formula & space group & case & method & remark & calculated band-gap energy [eV] & measured \\
\hline
ordered AgAl0.5Ga0.5Se2 & I-4, no. 82 & +1.6% (001) biaxial strain & HSE06@PBE & - & 1.76 & - \\
Ta2W6NbCo & Amm2, no. 38 & - & PBEsol & - & 0.00 & - \\
BaIn2Te4 & I422, no. 97 & - & DSH & - & 1.89 & - \\
MgLaPd2 & R-3m & - & HSE06 & - & 0.00 & - \\
Ta5Nb & P-3m1 & -0.75% uniaxial strain along [0001] & vdW-DF3-opt1 & - & 0.00 & - \\
C18H10Cl2O2S2 & P-1, no. 2 & ε_[100] = -3.6%, uniaxial & TASK & - & 1.53 & unstrained C18H10Cl2O2S2 (P-1): optical gap 2.08 eV (295 K, optical spectroscopy) \\
CaPdAs & P-6m2, no. 187 & - & sX-LDA & - & 0.00 & - \\
Ba2ZnMoO6 & Fm-3m, no. 225 & - & HSE06 & - & 3.74 & - \\
C4H6As10 & P2_1/c, no. 14 & 2 GPa & rVV10 & doubtful: the gap is so narrow that the bands may be crossed or inverted & 0.05 & - \\
ordered Cd0.5Mg0.5S & I-42d, no. 122 & in the PbMgS2 lattice & HSE06 & - & 2.49 & - \\
Pt2NiAl3 & P-4m2, no. 115 & 8 GPa & r²SCAN & - & 0.00 & - \\
W3GaC2 & P6_3/mmc, no. 194 & 4 GPa & HSE06 & - & 0.00 & - \\
Sr2CdAl7 & P-4m2, no. 115 & - & PBEsol & - & 0.00 & - \\
Pd6Si & P4/mmm & at 2 GPa & HSE06 & - & 0.00 & - \\
Sn4Si3 & R3m, no. 160 & - & HSEsol & - & 0.00 & - \\
GeC2N4 & Pn-3m & on the lattice of SiC2N4 & HSE06 & - & 5.66 & - \\